First-principles data

Within r2SCAN meta-GGA, TiTaO4 (space group I41md) is found to have a mass per unit volume of 7.16 g/cm^3, a decomposition energy (negative if stable) of -10 meV atom⁻¹ and a cohesive energy of 7.15 eV atom⁻¹. hexagonal Mn6UGe6 (space group P6/mmm, hexagonal) was studied in r2SCAN meta-GGA, where its average volume per atom equals 14.9 Å^3/atom. Within RPBE, FeCo2 (space group P4/mmm) (remark: on (110)) is found to have a double-layer capacitance (RPBE) of 21.0 μF/cm² and a zero-charge potential calculated with the RPBE functional of -0.16 V. Within r2SCAN meta-GGA, the (01-1) monoclinic SnMn8Sr8Na7H48 surface (space group Cm, monoclinic) (remark: may be polar) is found to have a γ_surf of 0.39 J m⁻². chalcostibite CuSbS2 (space group Pnma, orthorhombic) was studied in HSE06 hybrid DFT, where its theoretical bandgap equals 1.64 eV. Measurements on CuSbS2 (Pnma) find a band gap of 1.5 eV (approximate). Within HSE06 hybrid DFT, cubic Sr16Ge15NbO48 (space group Fm-3m, cubic) is found to have a theoretical bandgap of 0.00 eV. the (310) cubic ordered Cd0.75Zn0.25Te surface (space group P-43m, cubic) was studied in r²SCAN+rVV10 (remark: perhaps lowered by a distortion), where its γ_surf equals 0.49 J m⁻². the (001) monoclinic ZrHf2C2 surface (space group C2/m, monoclinic) was studied in r2SCAN meta-GGA, where its γ_surf equals 2.53 J m⁻². the (110) tetragonal SnPb3Te4 surface (space group P4/mmm, tetragonal) was studied in r²SCAN+rVV10, where its electron affinity (semilocal DFT) equals 3.61 eV and its semilocal ionization energy equals 3.99 eV. Within HSE06 hybrid DFT, rhombohedral Al12ZnSr7O24Se2 (space group R3m, rhombohedral) is found to have a ΔEf of -3.01 eV atom⁻¹. Within r2SCAN meta-GGA, a neutral vacant O site in orthorhombic CrO3 (space group Ama2, orthorhombic) (O-rich) is found to have a defect formation energy of 0.90 eV. Within r2SCAN meta-GGA, the (100) orthorhombic Al3Ca7N2 surface (space group Cmmm, orthorhombic) (remark: on (100), with the saddle 0.02 eV below the gas) is found to have an activation barrier Ea for dissociative adsorption of H2(g) calculated with the r2SCAN functional of 0 eV. orthorhombic VNiO4 (space group Cmcm, orthorhombic) was studied in r²SCAN+U, where its mass per unit volume equals 4.31 g/cm^3. cubic Pt3RhSi8 (space group Pm-3m, cubic) was studied in r2SCAN meta-GGA, where its mass per unit volume equals 8.07 g/cm^3, its decomposition energy (negative if stable) equals 38 meV atom⁻¹, its cohesive energy equals 5.45 eV atom⁻¹ and its density of states at the Fermi energy equals 0.16 per eV per atom. Within HSE06 hybrid DFT, wurtzite-derived ZnSiN2 is found to have an average volume per atom of 10.3 Å^3/atom. Within r2SCAN meta-GGA, the (301) tetragonal Ir3Y5 surface (space group P4/ncc, tetragonal) is found to have a γ_surf of 1.28 J m⁻². rocksalt LaTe (space group Fm-3m, cubic) was studied in DFT (PBEsol), where its mass per unit volume equals 6.78 g/cm^3, its decomposition energy (negative if stable) equals -102 meV atom⁻¹ and its density of states at the Fermi energy equals 0.72 per eV per atom. As measured, it has a density of 6.68 g/cm³ (cubic, theoretical density). Zn2Ta2O7 (space group C2/m) was studied in DD-r²SCANH with spin-orbit coupling, where its theoretical bandgap equals 6.38 eV. tetragonal Cu6Sr2P5 (space group I4/mmm, tetragonal) was studied in r2SCAN meta-GGA, where its net spin moment equals 0.00 μB per atom. monoclinic Al6La4O15 (space group C2/c, monoclinic) was studied in PBEsol ΔSCF, scaled to measurement, where its predicted lowest Ce³⁺ 4f → 5d excitation energy equals 3.82 eV. orthorhombic Ir5LaSi2 (space group Immm, orthorhombic) was studied in r2SCAN meta-GGA, where its elongation of the equilibrium crystal habit equals 1.01, its flatness of the equilibrium crystal shape equals 1.048, its fractional area of the dominant set of symmetry-equivalent faces on the Wulff polyhedron equals 36 %, its average surface energy of the equilibrium crystal shape equals 1.93 J m⁻², its 5 nm particle formation energy equals -0.487 eV atom⁻¹ and its ECS sphericity equals 0.95. Within r2SCAN meta-GGA, the (101) orthorhombic ZnNi2P surface (space group Pnma, orthorhombic) (no spin) is found to have a workfunction of 4.75 eV. Ca2SiSe4 (space group Pnma) was studied in r2SCAN meta-GGA, where its ΔEf equals -1.55 eV atom⁻¹. Within r2SCAN meta-GGA, the (10-11) hexagonal Ga3Ta2Zr3 surface (space group P63/mcm, hexagonal) is found to have a γ_surf of 2.30 J m⁻².